{"compound": "NiCoSe4", "space_group": "P2/m", "method": "r2SCAN", "mean atomic volume [A^3/atom]": 18.0}
{"compound": "YAg2ScO4", "space_group": "R-3m", "method": "r2SCAN", "mean atomic volume [A^3/atom]": 14.4}
{"compound": "CrIr2", "space_group": "P4/mmm", "system": "no spin", "method": "r2SCAN", "mean atomic volume [A^3/atom]": 13.3}
{"compound": "Fe2SeS2", "space_group": "P1", "method": "r2SCAN+rVV10", "mean atomic volume [A^3/atom]": 19.9}
{"compound": "LaMn2", "space_group": "P4/nmm", "method": "r2SCAN+rVV10", "mean atomic volume [A^3/atom]": 23.6}
{"compound": "ScAlTiO5", "space_group": "P-1", "method": "r2SCAN", "mean atomic volume [A^3/atom]": 11.3}
{"compound": "molybdenum monocarbide", "space_group": "P42mc", "method": "r2SCAN", "mean atomic volume [A^3/atom]": 10.3}
{"compound": "NbCr2C2", "space_group": "P63/mmc", "method": "r2SCAN", "mean atomic volume [A^3/atom]": 11.2}
{"compound": "Pt2GaSe5F", "space_group": "Cm", "method": "r2SCAN+rVV10", "mean atomic volume [A^3/atom]": 20.6}
{"compound": "SrGa2Sn3", "space_group": "C2/m", "method": "r2SCAN", "mean atomic volume [A^3/atom]": 28.7}
{"compound": "MgZr2NbO3N3", "space_group": "R3", "method": "r2SCAN", "mean atomic volume [A^3/atom]": 12.1}
{"compound": "orthorhombic perovskite SrTcO3", "space_group": "Pnma", "method": "r2SCAN", "mean atomic volume [A^3/atom]": 12.4}
{"compound": "Co2Al", "space_group": "Pnma", "system": "no spin", "method": "r2SCAN", "mean atomic volume [A^3/atom]": 11.0}
{"compound": "IrTaNbO7", "space_group": "Pna21", "method": "r2SCAN+rVV10", "mean atomic volume [A^3/atom]": 11.5}
{"compound": "YPSe3", "space_group": "P-1", "method": "r2SCAN+rVV10", "mean atomic volume [A^3/atom]": 25.6}
{"compound": "vanadium monoxide", "space_group": "Cmcm", "method": "r2SCAN+U", "mean atomic volume [A^3/atom]": 10.0, "experiment": "VO (Fm-3m): volume 8.74 Å³/atom (diffraction)"}